DFT results

Compound & Space group & System & experiment & Theory & Remark & Result \\
\hline
post-perovskite GeMgO3 & Cmcm, no. 63 & under an applied pressure of 2 GPa & - & DFT-PBEsol & - & electron effective mass 0.29 m0 \\
Ag4GeSe2Te4Ti & Cm, no. 8 & fixed Ag4SiGeSe2Te4 cell & - & DFT-r2SCAN & - & average nearest-neighbor distance ⟨d_NN⟩ 2.558 Å; ⟨d⟩ from the Ti site to its 4 NNs 2.527 Å \\
CoPdSi2Zr & F222, no. 22 & I-4m2 ordering & - & DFT-PBEsol & - & calculated band-gap energy 0.00 eV \\
Cd2Mg2S5Zn & R3m, no. 160 & - & - & DFT-r2SCAN & - & mean atomic volume 18.4 Å^3/atom \\
Al2MnRu3 & P4/mmm, no. 123 & - & - & SevenNet-l3i5 (machine-learned potential) & not the ground state & VRH shear modulus G 81.62 GPa; isotropic Young's modulus in the Voigt–Reuss–Hill (VRH) scheme 217.7 GPa; stiffness matrix element C11 292.3 GPa; stiffness matrix element C12 168.5 GPa; stiffness matrix element C13 169.9 GPa; stiffness matrix element C33 371.9 GPa \\
F3H & P21/m, no. 11 & - & - & rev-vdW-DF2 & - & unit-cell parameter c 8.602 Å; conventional unit cell angle β 95.72 °; mean first-shell distance ⟨R⟩ for the F site 1.272 Å \\
CuMg2S4Sc & I-42m, no. 121 & - & - & DFT-PBEsol & without LO-TO splitting & highest optical phonon frequency at Γ 355 cm^-1 \\
CdSe4Sn2Zn & I-42m, no. 121 & - & - & rev-vdW-DF2 & - & mean atomic volume 31.6 Å^3/atom \\
Al4As3B2N2P & P1, no. 1 & under an applied pressure of 10 GPa & - & DFT-r2SCAN & - & mean atomic volume 13.9 Å^3/atom \\
Ba2O6SnZr & P4/mmm, no. 123 & - & - & DFT-HSE06 & doubtful: it includes the strain energy of another functional's geometry & formation energy -2.85 eV per atom \\
NNiSSc & P4/mmm, no. 123 & - & - & mBEEF & - & formation energy -0.90 eV per atom \\
OS2Sc6Se6 & Imm2, no. 44 & (001)-plane biaxial strain: -3.6% & - & DFT-HSE06 & - & cell parameter a 11.69 Å; unit-cell parameter b 12.21 Å; unit-cell parameter c 6.563 Å; density ρ 2.921 g/cm3; average nearest-neighbor distance ⟨d_NN⟩ 2.345 Å; smallest first-neighbour distance of scandium 1.855 Å \\
BaS & P63/mmc, no. 194 & +2.25% shear, axes [0001] and [11-20] & - & DFT-PBEsol & - & E(ε) − E(0) 1.320 meV per atom; shear component of the stress tensor 0.599 GPa \\
MnSn6 & Cmcm, no. 63 & - & - & PET-OMat-S (machine-learned potential) & - & formation energy 0.11 eV per atom \\
Ni4Pt4Cu & I4/mmm & +1.5% biaxial strain in the (110) plane & - & MACE-MPA-0 (machine-learned potential) & - & E(ε) − E(0) 3.578 meV per atom; average in-plane stress (tensile positive) 2.723 GPa \\
anatase TiO2 & I41/amd & -1% biaxial strain in the (001) plane & unstrained TiO2 (anatase, I41/amd): band gap = 3.3 eV (powder, UV-vis diffuse reflectance) & B3LYP & - & calculated band-gap energy 4.10 eV \\
Si & C2/m, no. 12 & - & Si (diamond, Fd-3m): highest zone-centre phonon = 519.5 cm⁻¹ (Raman) & DFT-r2SCAN & without LO-TO splitting & highest optical phonon frequency at Γ 543 cm^-1 \\
ε1-Cu3Ge & - & uniaxial strain ∥ [100]: +1% & - & DFT-PBEsol & - & mean density of states in a window of roughly ±0.2 eV centred on E_F 0.272 states/eV per atom; E(ε) − E(0) 0.522 meV per atom; stress along the uniaxial loading direction (positive for tension) 1.469 GPa \\
CaS2 & Pna21 & - & - & HSE06+BSE & - & RI at 589 nm (incl. excitons) 2.685 \\
ZrTiGe2O8 & I-4 & -1.2% biaxial strain in the (001) plane & - & rigid-ion Morse (force field) & - & E(ε) − E(0) 5.531 meV per atom; average in-plane stress (tensile positive) -6.943 GPa \\
Al4Pt2V & R-3m, no. 166 & - & - & MACE-MPA-0 (machine-learned potential) & not the ground state & VRH shear modulus G 80.84 GPa; isotropic Young's modulus in the Voigt–Reuss–Hill (VRH) scheme 206.8 GPa; stiffness matrix element C11 272.4 GPa; stiffness matrix element C12 111.9 GPa; stiffness matrix element C13 89.14 GPa; stiffness matrix element C33 277.9 GPa \\
In2GaSb3 & C2/m & - & - & DFT-HSE06 & - & mean density of states in a window of roughly ±0.4 eV centred on E_F 0.279 states/eV per atom \\
CuMoZr6 & Pmmm, no. 47 & - & - & BEEF-vdW & - & mean atomic volume 20.8 Å^3/atom \\
Pt3Cu2 & R-3m & - & - & PET-OMAD-S (machine-learned potential) & - & VRH shear modulus G 77.74 GPa; isotropic Young's modulus in the Voigt–Reuss–Hill (VRH) scheme 208.6 GPa; stiffness matrix element C11 381.9 GPa; stiffness matrix element C12 163.6 GPa; stiffness matrix element C13 142.7 GPa; stiffness matrix element C33 326.9 GPa \\